1. HfTc2U (Fm-3m, No. 225): PBE largest site-resolved magnetic moment 1.22 Bohr magnetons, magnetisation μ0M 0.21 T, absolute spin polarisation at the Fermi level 71 %, E(lowest non-FM order) − E(FM) 4.3 meV per magnetic atom
2. cubic SiV3: r2SCAN largest site-resolved magnetic moment 0.18 Bohr magnetons, magnetisation μ0M 0.17 T, absolute spin polarisation at the Fermi level 32 %, E(lowest non-FM order) − E(FM) 3.6 meV per magnetic atom
3. K2FeO3 (Cmcm): r²SCAN+U (remark: the magnetic order is undecided) largest site-resolved magnetic moment 3.13 Bohr magnetons, magnetisation μ0M 0.00 T, E(lowest non-FM order) − E(FM) -1 meV per magnetic atom
4. Sr2CoFeO6 (P4/mmm): r2SCAN largest site-resolved magnetic moment 2.89 Bohr magnetons, magnetisation μ0M 0.67 T, absolute spin polarisation at the Fermi level 34 %, E(lowest non-FM order) − E(FM) 27 meV per magnetic atom; vs measured: SrFe0.5Co0.5O3 (alloy, Pm-3m): saturation moment per atom 0.604 μB
5. MnNi2Sb2V (I-42d, No. 122): r²SCAN+rVV10 largest site-resolved magnetic moment 3.94 Bohr magnetons, magnetisation μ0M 0.70 T, absolute spin polarisation at the Fermi level 99 %, E(lowest non-FM order) − E(FM) 59 meV per magnetic atom
6. Br9Cu3K5 (Cm, No. 8): r²SCAN+rVV10 largest site-resolved magnetic moment 0.33 Bohr magnetons, magnetisation μ0M 0.00 T, E(lowest non-FM order) − E(FM) -2 meV per magnetic atom
7. K6VAsTe3 (P63mc): r²SCANh largest site-resolved magnetic moment 1.93 Bohr magnetons, magnetisation μ0M 0.06 T
8. Ti2Cu2In (I4/mmm): r2SCAN largest site-resolved magnetic moment 0.73 Bohr magnetons, magnetisation μ0M 0.00 T, absolute spin polarisation at the Fermi level 0.0 %, E(lowest non-FM order) − E(FM) -24 meV per magnetic atom
9. CaCu3Ga2O12Ru2 (C2/m, No. 12): r2SCAN largest site-resolved magnetic moment 1.32 Bohr magnetons, magnetisation μ0M 0.17 T
10. Fe2Na3O4 (C2221, No. 20): r2SCAN largest site-resolved magnetic moment 3.60 Bohr magnetons, magnetisation μ0M 0.10 T, E(lowest non-FM order) − E(FM) -190 meV per magnetic atom
11. MnNi4Y (Cmmm, No. 65): r2SCAN largest site-resolved magnetic moment 3.50 Bohr magnetons, magnetisation μ0M 0.67 T, absolute spin polarisation at the Fermi level 41 %, E(lowest non-FM order) − E(FM) 86 meV per magnetic atom
12. O4SiV2 (Pnma, No. 62): r²SCAN+U (remark: the magnetic order is undecided) largest site-resolved magnetic moment 2.27 Bohr magnetons, magnetisation μ0M 0.00 T, E(lowest non-FM order) − E(FM) -67 meV per magnetic atom
13. Li2Mn2(PO4)3 (P21/c): r²SCAN+U (remark: the magnetic order is undecided) largest site-resolved magnetic moment 3.36 Bohr magnetons, magnetisation μ0M 0.00 T, E(lowest non-FM order) − E(FM) 0.0 meV per magnetic atom
14. CsCr2F11 (I222): r²SCAN+U largest site-resolved magnetic moment 0.85 Bohr magnetons, magnetisation μ0M 0.00 T, E(lowest non-FM order) − E(FM) -1 meV per magnetic atom
15. Br6CuHgRb2 (C2/c, No. 15): r²SCAN+rVV10 largest site-resolved magnetic moment 0.49 Bohr magnetons, magnetisation μ0M 0.00 T, E(lowest non-FM order) − E(FM) -3 meV per magnetic atom
16. CoF4Ni (I41md, No. 109): r²SCAN+U largest site-resolved magnetic moment 2.63 Bohr magnetons, magnetisation μ0M 0.00 T, E(lowest non-FM order) − E(FM) -16 meV per magnetic atom